When spinel MnFe2O4 (Fd-3m, cubic) is calculated with r2SCAN+rVV10, the calculated band-gap energy is 0.00 eV. In experiments on MnFe2O4 (Fd-3m), the optical gap is 1.5 eV (nanostructure, 6 nm, diffuse reflectance). When post-perovskite CaPtO3 is calculated with GGA-PBEsol, the calculated band-gap energy is 1.22 eV. We ran r2SCAN0 on Zn2SiO4-I and found that its calculated band-gap energy is 5.98 eV. Experiment gives it a band gap of 5.4 eV (willemite). When chalcopyrite CdGeAs2 (on the r2SCAN+rVV10 structure) is calculated with mBJ, the calculated band-gap energy is 0.63 eV. Measurements on CdGeAs2 (I-42d) find a band gap of 0.57 eV. When K2Ca(CO3)2 (R-3m, rhombohedral) is calculated with vdW-DF3-opt2, the calculated band-gap energy is 4.44 eV. When cotunnite-type CaH2 (Pnma, orthorhombic) is calculated with HSEsol, the calculated band-gap energy is 3.90 eV. When wurtzite GaN (P63mc) is calculated with HSEsol, the calculated band-gap energy is 3.32 eV. In experiments on GaN (P63mc), the band gap is 3.39 eV (wurtzite, 298 K). We ran DD-RSH-CAM with spin-orbit coupling on chalcopyrite CdGeP2 (on the r2SCAN structure) and found that its calculated band-gap energy is 1.70 eV. Experiment gives CdGeP2 (I-42d) a band gap of 1.8 eV (chalcopyrite, 298 K). We ran evGW0 on Na2ZnGe2Se6 (I4/mcm, tetragonal) (on the r2SCAN+rVV10 structure) and found that its calculated band-gap energy is 2.97 eV. Experiment gives Na2ZnGe2Se6 (tetragonal) a band gap of 2.36 eV. When orthorhombic LuFeO3 (Pnma) is calculated with HSEsol, the calculated band-gap energy is 3.58 eV. Experiment gives LuFeO3 (Pnma) an optical gap of 2.06 eV (taking the gap as direct, at an unstated temperature, from a Tauc plot of absorbance, on a powder). When cubic CsPbCl3 is calculated with GGA-PBEsol, the calculated band-gap energy is 1.84 eV. When RbBa2P5O15 (Pc, monoclinic) (on the r2SCAN structure) is calculated with r2SCANh, the calculated band-gap energy is 6.89 eV. We ran revPBE+D3 on chalcopyrite CuGaTe2 and found that its calculated band-gap energy is 0.52 eV. Measurements on it find a band gap of 1.24 eV (300 K, p-type). When hexagonal La2O2S (P-3m1) is calculated with PBE0, the calculated band-gap energy is 4.81 eV. When BaGa2Ge2O8 (P21/c, monoclinic) is calculated with B3LYP, the calculated band-gap energy is 5.43 eV. When NaSb (P21/c, monoclinic) is calculated with HSEsol, the calculated band-gap energy is 0.91 eV. Experiment gives NaSb (P21/c) a band gap of 0.82 eV. We ran r2SCAN0 on wurtzite MgTe and found that its calculated band-gap energy is 4.39 eV. As measured, MgTe (P63mc) has a band gap of 3.49 eV (β, wurtzite, direct). When LiBa4Ta3O12 (P63mc, hexagonal) is calculated with PBE0, the calculated band-gap energy is 5.49 eV. We ran HSEsol on NiAs-type NiS and found that its calculated band-gap energy is 1.92 eV. Experimentally, NiS (P63/mmc) has a band gap of 0.15 eV (hexagonal NiAs-type, low-temperature phase, single crystal, optical reflectivity). We ran PBE0 on BaMnO3 (P63mc, hexagonal) (on the r2SCAN+U structure) and found that its calculated band-gap energy is 4.65 eV. When mullite-type Bi2Fe4O9 is calculated with r2SCAN+D4, the calculated band-gap energy is 1.61 eV. Experimentally, it has a band gap of 2.1 eV (approximate value). We ran LC-ωPBE on CsBi3Se5 (Pnma, orthorhombic) (on the r2SCAN+rVV10 structure) and found that its calculated band-gap energy is 5.39 eV. We ran PBE0 on CsDyZnTe3 (Cmcm) (remark: 4f levels left out) and found that its calculated band-gap energy is 2.80 eV. When it is measured, the band gap is 2.12 eV (orthorhombic, approximate). We ran HSE06 on cubic CoO (Fm-3m, cubic) and found that its calculated band-gap energy is 3.52 eV.